Crystal & Space group & System & Functional & Remark & Result & lab value \\
\hline
InAlPSb & Pmm2 & - & LDA & - & atomic volume 26 Å^3/atom & - \\
V$_{3}$Mn$_{3}$Sn$_{2}$ & P-6m2 & - & PBEsol & - & atomic volume 14 Å^3/atom & - \\
MgGe$_{2}$SnO$_{5}$ & P3m1 & - & SevenNet-0 (machine-learned potential) & doubtful: it includes the strain energy of another functional's geometry & enthalpy of formation -1.4 eV/atom & - \\
cubic strontium titanium oxide & - & - & GLLB-SC & doubtful & orientationally averaged effective hole mass (harmonic average) 1.983 m0 & - \\
InAl3P2As2 & P3m1 & - & PBEsol & - & enthalpy of formation -0.4 eV/atom & - \\
W3O8 & Cmmm & - & AM05 & - & atomic volume 11 Å^3/atom & - \\
CdZn3S2Se2 & P3m1 & at 8 GPa & PET-OMAD-S (machine-learned potential) & - & atomic volume 20 Å^3/atom & - \\
coesite (silicon dioxide) & - & - & PBE+D3 & - & calculated minimum direct band gap 6.241 eV & SiO2 (P42/mnm): optical gap = 8.75 eV (single crystal, 290 K, optical absorption threshold) \\
vanadium(III) oxide chloride (VOCl) & - & freestanding sheet, biaxially strained in plane by +2.4% & LDA & - & density of states within about 0.2 eV of the Fermi energy 0.838 states/eV per atom; near-E$_{F}$ spin polarization 92.50 %; maximum site-projected spin moment 1.478 μB & - \\
Ni$_{6}$BGa$_{2}$ & P-62m & - & MACE-MPA-0 (machine-learned potential) & - & Hill-averaged shear modulus G$_{H}$ 69.79 GPa; polycrystalline Young's modulus (Hill) 184.3 GPa; elastic constant C$_{11}$ 258.0 GPa; elastic constant C$_{12}$ 128.7 GPa; elastic constant C$_{13}$ 143.4 GPa; elastic constant C$_{33}$ 202.5 GPa & - \\
InGa7P8 & P3m1 & - & PW91 & - & calculated minimum direct band gap 0.999 eV & - \\
zirconium diarsenide (ZrAs$_{2}$) & Pnma & +3% (100) biaxial strain & PET-OMAD-S (machine-learned potential) & - & energy relative to the unstrained structure 21.92 meV per atom; average in-plane stress (σ$_{xx}$ + σ$_{yy}$)/2 (tensile > 0) 6.031 GPa & - \\
MgPbO$_{2}$ & P4mm & - & rev-vdW-DF2 & - & calculated band gap 1.9 eV & - \\
MnTi$_{2}$SnO$_{6}$ & R3 & +1.5% (0001) biaxial strain & PBEsol & - & cell length a 5.315 angstrom; lattice parameter c 14.40 angstrom; D$_{calc}$ 5.167 g cm⁻³; average nearest-neighbor distance ⟨d$_{NN}$⟩ 1.971 angstrom; shortest Sn–neighbor distance in the first coordination shell 2.384 angstrom; longest center-to-vertex distance in the Sn coordination polyhedron 2.484 angstrom & - \\
ordered Zr$_{0.5}$Ti$_{0.5}$O$_{2}$ & Pmmn & - & PBEsol0 & - & calculated band gap 4.5 eV & Zr0.5Ti0.5O2 (alloy, Pbcn): band gap = 3.65 eV (diffuse reflectance at room temperature) \\
Sn$_{2}$AlTaO$_{6}$ & P4/mmm & - & SevenNet-l3i5 (machine-learned potential) & - & lowest zone-center optical phonon frequency (negative if imaginary) -127.2 1/cm & - \\
Co$_{3}$Pd & R-3m & -3% (0001) biaxial strain & EAM (force field) & - & energy relative to the unstrained structure 24.57 meV per atom; average in-plane stress (σ$_{xx}$ + σ$_{yy}$)/2 (tensile > 0) -11.50 GPa & - \\
Ga3SbN4 & Cm & - & r2SCAN & - & average nearest-neighbor distance at the 4-coordinate Sb site 2.233 angstrom & - \\
ScZn$_{2}$Se$_{3}$F & P-6m2 & under an applied pressure of 8 GPa & rSCAN & - & calculated band gap 1.4 eV & - \\
CdPbBi2 & P-4m2 & on the lattice of CdGeBi2 & PBE & doubtful & Fermi velocity averaged over the Fermi surface 6.540 10⁵ m/s & - \\
2H-indium(III) arsenide & - & +1% (11-20) biaxial strain & PET-OMat-S (machine-learned potential) & - & energy relative to the unstrained structure 1.808 meV per atom; average in-plane stress (σ$_{xx}$ + σ$_{yy}$)/2 (tensile > 0) 0.947 GPa & - \\
ordered Ge$_{0.375}$Si$_{0.625}$ & Pmm2 & +3% (001) biaxial strain & SevenNet-0 (machine-learned potential) & - & lowest zone-center optical phonon frequency (negative if imaginary) 95.32 1/cm & - \\
Cd$_{2}$MnZnTe$_{4}$ & Cm & +3% [100] uniaxial strain & rSCAN & - & magnetic moment per atom 0.6 μB per atom & - \\
AlB$_{2}$N$_{3}$ & P-3m1 & - & PBE+D3 & - & calculated band gap 0.0 eV & - \\
Lu$_{3}$PbS$_{4}$ & Pm-3m & fixed Lu$_{3}$ScS$_{4}$ cell & PBE & without LO-TO splitting & ω$_{max}$(Γ) 289 1/cm & - \\
ZrSnS$_{4}$ & P-4m2 & - & PBE & doubtful & density of states within about 0.2 eV of the Fermi energy 0.108 states/eV per atom & - \\
niobium(IV) oxide (NbO$_{2}$) & R3m & - & PBE+D3(BJ) & - & D$_{calc}$ 5.635 g cm⁻³; average nearest-neighbor distance ⟨d$_{NN}$⟩ 2.075 angstrom; cell length a 2.964 angstrom; lattice parameter c 14.52 angstrom; average nearest-neighbor distance at the 3-coordinate O site 2.075 angstrom & NbO2 (tetragonal, I41/a): density = 5.9 g/cm³ (theoretical density) \\
SrCaHf$_{2}$O$_{6}$ & P4mm & - & MACE-MPA-0+D3(BJ) (machine-learned potential) & - & atomic volume 14 Å^3/atom & - \\
InGa2Al3As6 & Pm & - & HSE06@PBE & - & calculated band gap 1.6 eV & - \\
wolfram (W) & Im-3m & -4.5% (001) biaxial strain & r2SCAN & - & density of states within about 0.2 eV of the Fermi energy 0.457 states/eV per atom; Fermi velocity averaged over the Fermi surface 8.793 10⁵ m/s; energy relative to the unstrained structure 134.5 meV per atom; average in-plane stress (σ$_{xx}$ + σ$_{yy}$)/2 (tensile > 0) -31.44 GPa & - \\
Cd$_{6}$SSe$_{2}$Te$_{3}$ & Cm & -1.5% (001) biaxial strain & PBE & - & calculated band gap 0.2 eV & - \\
Sb2OSe2 & P4/nmm & - & MACE-MPA-0+D3(BJ) (machine-learned potential) & - & lowest zone-center optical phonon frequency (negative if imaginary) -91.64 1/cm & - \\